compound & space group & theory & result & experimental value \\
\hline
Ba$_2$LaO$_6$Ru & C2/m & r2SCAN & largest spin moment within a sphere 1.61 μB & ordered moment = 1.96 μB (for Ru, give or take 0.1, by neutron diffraction) \\
O$_6$Sr$_2$TaW & Fm$\bar{3}$m & r2SCAN+U & largest spin moment within a sphere 1.32 μB & - \\
Ca2BiMnO6 & P21/m & r2SCAN+U & largest spin moment within a sphere 3.38 μB; best other order less best altermagnet -16 meV per magnetic atom & - \\
Br$_5$Cs$_2$FRe & I4mm & r2SCAN+rVV10 & largest spin moment within a sphere 1.33 μB & - \\
TlFeBr4 & Pnna & r2SCAN+U+rVV10 & largest spin moment within a sphere 3.89 μB; mean spin splitting in the top 1 eV of filled states 0.012 eV; mean spin splitting in the bottom 1 eV of empty states 0.003 eV; best other order less best altermagnet 0.4 meV per magnetic atom & - \\
B$_4$O$_{12}$SrTi$_3$ & C2 & r2SCAN+U & largest spin moment within a sphere 0.67 μB & - \\
BaKO$_4$U & I4mm & r2SCAN+U & largest spin moment within a sphere 0.86 μB & - \\
Gd$_2$O$_9$W$_2$ & P$\bar{1}$ & r2SCAN & largest spin moment within a sphere 6.91 μB & - \\
Cu$_2$PuSi$_2$ & I4/mmm & r2SCAN & largest spin moment within a sphere 4.84 μB & - \\
MnPd$_6$V & P4/mmm & r2SCAN & largest spin moment within a sphere 4.26 μB & - \\
Ba6RhI3Br2 & C2/m & r2SCAN+rVV10 & largest spin moment within a sphere 0.24 μB & - \\
FeRuSb$_6$ & C2/m & r2SCAN+rVV10 & largest spin moment within a sphere 2.25 μB; best other order less best altermagnet -3.4 meV per magnetic atom & - \\